DFT results

AM05 run on Cu6GaBi (P-6m2, #187), +0.5% (0001) biaxial strain finished: calculated band gap = 0.00 eV
PBEsol run on MnFePd3Ni3 (Amm2, #38) finished: net magnetic moment = 1.21 μB/atom
PBE run on antiperovskite Sm3InN, uniaxial [001] strain of +1.5% finished: net magnetic moment = 3.45 μB/atom
rSCAN run on Hg2P3Cl (C2/c) finished: calculated band gap = 1.29 eV
PET-MAD-S 1.6 (machine-learned potential) run on Ba2Ti2Fe2As4O (I4/mmm, #139), applied [001]–[110] shear of +6.75% finished: energy relative to the unstrained cell = 10.38 meV/atom, shear stress = 2.533 GPa
PW91 run on Ga2PAs (R3m) finished: calculated band gap = 0.96 eV; vs measured: GaP0.5As0.5 (alloy, F-43m): band gap 2.05 eV
HSE06@PBE run on magnesium silicon phosphide (Pna21, #33) finished: calculated smallest direct gap = 2.623 eV; vs measured: MgSiP2 (chalcopyrite, I-42d): band gap 2.03 eV
PBE run on LiBiGe2O6 (P4/mmm, #123) finished: lattice constant a = 3.774 Å, lattice constant c = 7.675 Å, density = 6.946 g/cm³, mean distance to the nearest neighbour = 2.035 Å
rev-vdW-DF2 run on Hf2ZrSe4Te2 (P3m1, #156), +2% (0001) biaxial strain finished: volume = 27.3 Å³/atom
r2SCAN+D3(BJ) run on ordered InTe0.5Se0.5 (P63mc, #186) finished: calculated smallest direct gap = 0.582 eV
LDA run on GaAl2As2P (P3m1, #156) finished: shear modulus (Hill average) = 45.99 GPa, Young's modulus (Hill average) = 115.5 GPa, elastic constant C11 = 149.0 GPa, elastic constant C12 = 48.74 GPa, elastic constant C13 = 39.11 GPa
PBE+U run on LaMnGe2O7 (Cmme, #67) finished: volume = 12.6 Å³/atom
PBEsol run on Cd2ZnF6 (P-3m1) finished: bulk modulus = 112 GPa
MACE-MPA-0 (machine-learned potential) run on SrAlSn (P63/mmc, #194) finished: shear modulus (Hill average) = 28.35 GPa, Young's modulus (Hill average) = 69.84 GPa, elastic constant C11 = 94.83 GPa, elastic constant C12 = 33.97 GPa, elastic constant C13 = 26.34 GPa, elastic constant C33 = 49.94 GPa
rev-vdW-DF2 run on WO3 (Pm-3m), -2% uniaxial strain along [001] (remark: without LO-TO splitting) finished: highest zone-center phonon frequency = 663 cm-1
PBE run on hexagonal YAlO3 (P63/mmc) finished: density = 4.536 g/cm³, mean distance to the nearest neighbour = 1.946 Å, lattice constant a = 3.476 Å, lattice constant c = 11.47 Å, mean distance from the Al site to its 5 nearest neighbours = 1.932 Å; vs measured: a = 3.678, c = 10.52 Å (hexagonal); YAlO3 (orthorhombic, Pnma): density 5.35 g/cm³ (single crystal, undoped)
WC run on Zn2HfSnO6 (R3, #146) (remark: doubtful) finished: hole mass (harmonic mean over directions) = 4.062 m_e
PET-OMAD-S+D3(BJ) (machine-learned potential) run on ordered W0.5Mo0.5S2 (Cm, #8), under biaxial strain of -3.6% in the (100) plane, other dimensions fixed finished: energy relative to the unstrained cell = 47.53 meV/atom, mean in-plane stress, positive in tension = -13.94 GPa
PBE run on cubic BTO (Pm-3m, #221), +1.5% (001) biaxial strain finished: mean electron effective mass = 0.62 m_e; vs measured: BaTiO3 (P4mm): electron mass 6.5 m_e (n-type)
PW91 run on AlGaMgO4 (R3m), at 6 GPa finished: calculated band gap = 3.28 eV
PET-OMAD-S (machine-learned potential) run on Sn3PtS7Se (R3m, #160) finished: bulk modulus = 38 GPa
rSCAN run on zirconium monosilicide (Pm-3m, #221) finished: volume = 18.1 Å³/atom; vs measured: ZrSi (Cmcm): volume 17.49 Å³/atom (diffraction)
PBEsol run on Co9PtNi2 (P4/mmm, #123) finished: net magnetic moment = 1.35 μB/atom
PBE+D3(BJ) run on potassium hexachloroniobate(V) (F-43m, #216), +2.4% (001) biaxial strain finished: lowest optical phonon at the zone centre (negative if imaginary) = -35.36 cm⁻¹
GFN1-xTB (tight binding) run on ordered In0.5Ga0.5P (P3m1, #156), +0.8% (0001) biaxial strain finished: energy relative to the unstrained cell = 1.316 meV/atom, mean in-plane stress, positive in tension = 1.113 GPa
PET-OMAD-S (machine-learned potential) run on Cu2TlInSe4 (I-4), +1.2% uniaxial strain along [001] finished: volume = 24.6 Å³/atom
TPSS run on Al2PAs (Ima2) (remark: doubtful: it includes the strain energy of another functional's geometry) finished: formation energy = -0.56 eV/atom
PBE+U run on Rb2K2Ni2O5 (P21/c) finished: net magnetic moment = 0.00 μB/atom
PBEsol run on delafossite PdCoO2 (R-3m) finished: volume = 10.1 Å³/atom
PBEsol run on ordered W0.375Mo0.625N (Cm, #8), +2% (001) biaxial strain finished: volume = 10.2 Å³/atom
PBE0 run on Cs2PbSnBr6 (P4/mmm, #123), -1.2% (110) biaxial strain finished: calculated band gap = 2.36 eV
MACE-MPA-0 (machine-learned potential) run on beta-silicon carbide, +0.5% (001) biaxial strain finished: energy relative to the unstrained cell = 0.581 meV/atom, mean in-plane stress, positive in tension = 1.749 GPa